Calculated properties

Within DFT-PBE, AuAg2Cd in Fm-3m, No. 225 is found to have an average DOS within approximately ±0.2 eV of the Fermi level of 0.273 states/eV per atom and an avg. Fermi velocity v_F of 13.61 10⁵ m/s.
TaTi3Si4 in Pmmm, No. 47 was studied in DFT-PBEsol, where its cell volume per atom equals 15 Å³ per atom.
AgCoHfF7 in Cmcm was studied in PBE+U, where its heat of formation equals -3.0 eV per atom.
Within DFT-PBEsol, NiAs-type CrSe (remark: not the ground state) is found to have a net spin moment of 1.7 μB per atom.
Within SevenNet-0+D3(BJ) (machine-learned potential), ordered AuCl0.5Br0.5 in I4_1md, No. 109 is found to have a heat of formation of -0.2 eV per atom.
Cu2SSe in P3m1 (-0.75% biaxial strain in the (0001) plane) was studied in BLYP, where its average DOS within approximately ±0.4 eV of the Fermi level equals 0.387 states/eV per atom, its ΔE vs. the undeformed cell equals 0.881 meV atom⁻¹ and its half-trace of the in-plane stress tensor (compression negative) equals -0.916 GPa.
Within rev-vdW-DF2, WMoSe4 in P-6m2 (+1% biaxial strain in the (0001) plane) is found to have a calculated direct gap E_g,dir of 1.190 eV. Experiment gives unstrained WMoSe4 (alloy, P63/mmc) a smallest direct gap of 1.6 eV (80 K, reflectance).
Within HSE06@PBE, YAl3O6 in C2/m, No. 12 is found to have a calculated direct gap E_g,dir of 6.133 eV.
Within MACE-MPA-0 (machine-learned potential), Pd3Au2CuSn2 in Pmm2, No. 25 is found to have a cell volume per atom of 17 Å³ per atom.
Within DFT-r2SCAN, Sr2ScNbO6 in P4/mmm is found to have a heat of formation of -3.4 eV per atom.
Within DFT-PBE, CdZnSi2O6 in R3, No. 146 (ε_[1-100] = +3%, uniaxial) is found to have an electron effective mass of 0.31 m₀.
CdPTe3 in C2/m, No. 12 was studied in DFT (LDA) (remark: doubtful: it includes the strain energy of another functional's geometry), where its heat of formation equals 0.0 eV per atom.
Within rev-vdW-DF2, Pb2AsTaO6 in Pmm2, No. 25 (cell parameters taken from Pb2SbTaO6) is found to have a calculated bandgap of 0.7 eV.
L11 CuPt in R-3m, No. 166 was studied in DFT-PBE, where its density ρ equals 15.33 g/cm^3, its average nearest-neighbor distance equals 2.671 Å, its cell parameter a equals 2.742 Å, its unit-cell parameter c equals 12.91 Å and its average of the 12 shortest interatomic distances from the Cu site equals 2.707 Å. When it is measured, a = 2.7, c = 12.9 Å (L1_1 (rhombohedral, ordered)). When CuPt (rhombohedral mineral, R-3m) is measured, the density is 15.63 g/cm³ (calculated from X-ray cell).
Ba2TiRuO6 in Fm-3m was studied in DFT-PBEsol (remark: without LO-TO splitting), where its highest Γ-point phonon frequency equals 731 cm^-1.
Within DFT-PBE, YbZnS2 in R-3m, No. 166 (at 2 gigapascals) is found to have a cell volume per atom of 19 Å³ per atom.
Ca2Mn2Ni5F18 in P-1 was studied in PBE+U, where its maximum spin magnetic moment on a single atom equals 4.670 μ_B.
Within DFT-PBEsol, luzonite-type In0.25Ga0.75As (-2.4% biaxial strain parallel to (001)) is found to have a half-trace of the in-plane stress tensor (compression negative) of -2.659 GPa.
Within DFT-PBEsol, TiSiC2 in R3m, No. 160 is found to have a bulk modulus B of 190 GPa.
Within GW (G0W0@PBEsol), Ga2InN3 in P-3m1, No. 164 is found to have a calculated bandgap of 1.2 eV.
Within DFT-PBE, ordered Ge0.25Si0.75O2 in C2, No. 5 is found to have a calculated direct gap E_g,dir of 4.909 eV.
ordered ZnS0.875Se0.125 in P3m1, No. 156 (at 20 gigapascals) was studied in DFT-PBE, where its calculated bandgap equals 2.4 eV.
Within LAK, Sr2TiSnO6 in P4/mmm, No. 123 is found to have a calculated direct gap E_g,dir of 3.592 eV.
Within DFT-r2SCAN, SrCu2Ga in R-3m, No. 166 (ε_[0001] = -0.5%, uniaxial) is found to have a cell parameter a of 4.248 Å, a unit-cell parameter c of 15.87 Å, a density ρ of 5.712 g/cm^3, an average nearest-neighbor distance of 2.606 Å, a smallest first-neighbour distance of copper of 2.477 Å and a first-shell Cu bond distance (max.) of 2.549 Å. When unstrained SrCu2Ga (R-3m) is measured, a = 4.271, c = 15.925 Å (diffraction).
ScNbTe3 in R-3, No. 148 was studied in DFT-PBE, where its cell volume per atom equals 27 Å³ per atom.
matlockite-type SrFCl in P4/nmm was studied in DFT-PBE, where its cell volume per atom equals 21 Å³ per atom. As measured, it has a volume of 19.74 Å³/atom (diffraction).
Eu2SmAl11 in Immm was studied in PBE+U, where its heat of formation equals -0.3 eV per atom.
Cu5Pt3 in P-6m2 was studied in DFT-PBEsol, where its cell volume per atom equals 14 Å³ per atom.
Within DFT-PBE, SrCo6B4 in P6/mmm, No. 191 is found to have a maximum spin magnetic moment on a single atom of 0.180 μ_B.
Within DFT-PBEsol, Sc2In2AlN5 in R3m, No. 160 (-0.8% biaxial strain parallel to (0001)) is found to have a cell volume per atom of 11 Å³ per atom.
CdZnSeTe in Pmm2, No. 25 (-2% biaxial strain parallel to (001)) was studied in Stillinger-Weber (force field) (remark: without LO-TO splitting), where its highest Γ-point phonon frequency equals 310 cm^-1.
Within DFT-PBE, ordered GeS0.5Se0.5 in R-3m, No. 166 (remark: without LO-TO splitting) is found to have a highest Γ-point phonon frequency of 193 cm^-1.